Simulation summary

WMoTe4 (P-6m2)
functional: rev-vdW-DF2
computed lowest direct bandgap: 0.896 eV

monoclinic BaBiO$_3$ (C2/m)
functional: rSCAN
computed lowest direct bandgap: 1.249 eV

rhombohedral ordered In$_{0.5}$Ga$_{0.5}$S$_{0.5}$Se$_{0.5}$ (R3m), +1.6% (0001) biaxial strain
functional: GW (G0W0 from PBE)
computed lowest direct bandgap: 1.153 eV

Li6O2ClBr (P4/mmm), +2% biaxial strain in the (001) plane
functional: GW (G0W0 from PBE)
computed lowest direct bandgap: 6.622 eV

cubic K$_2$SiF$_6$ (Fm$\bar{3}$m)
functional: B3LYP
computed lowest direct bandgap: 9.575 eV
expt.: optical gap 9.6 eV (powder, 7.3 K, exciton peak in synchrotron VUV luminescence excitation spectrum)

alpha-cristobalite SiO$_2$, +6.75% shear deformation between [001] and [100]
functional: DFT-HSE06
computed lowest direct bandgap: 7.462 eV
expt.: unstrained SiO2 (P42/mnm): optical gap 8.75 eV (single crystal, 290 K, optical absorption threshold)

zinc-blende InP (F-43m)
functional: PW91
computed lowest direct bandgap: 0.469 eV
expt.: band gap 1.3 eV (sphalerite)

cubic BaSnO3 (Pm-3m)
functional: GW (G0W0 from LDA)
computed lowest direct bandgap: 2.725 eV
expt.: smallest direct gap 3.57 eV (cubic perovskite, single crystal, 300 K, STEM-EELS)

rhombohedral Sc$_2$O$_3$ (R$\bar{3}$c)
functional: DFT-HSE06
computed lowest direct bandgap: 6.115 eV
expt.: Sc2O3 (cubic, Ia-3): band gap 6.0 eV

Ba2YTaF12 (C222), -1% uniaxial strain along [010]
functional: DFT-PBEsol
computed lowest direct bandgap: 4.761 eV

trigonal ordered In$_{0.25}$Ga$_{0.25}$Al$_{0.5}$N (P3m1)
functional: DFT (LDA)
computed lowest direct bandgap: 1.010 eV

8H-SiC, biaxially strained by +3% in the (10$\bar{1}$0) plane, cell otherwise fixed
functional: DFT-PBE
computed lowest direct bandgap: 2.791 eV
expt.: unstrained SiC (cubic, F-43m): smallest direct gap 6.0 eV (300 K)

hexagonal InTe (P6$_3$/mmc), uniaxial strain ε = +1.6% along [11$\bar{2}$0]
functional: HSE06@PBE
computed lowest direct bandgap: 0.717 eV
expt.: InTe (P63/mmc): band gap 2.1 eV (film, 1 layer, scanning tunnelling spectroscopy)

hexagonal Zn$_2$InAlO$_5$ (P6$_3$/mmc), biaxially strained by +2% in the (0001) plane, cell otherwise fixed
functional: WC
computed lowest direct bandgap: 1.599 eV

SrPbTi2O6 (P4mm), at 5 GPa
functional: DFT-r2SCAN
computed lowest direct bandgap: 2.395 eV

trigonal WSTe (P$\bar{3}$m1), biaxially strained by -2.25% in the (0001) plane, cell otherwise fixed
functional: GW (G0W0 from PBE)
computed lowest direct bandgap: 1.835 eV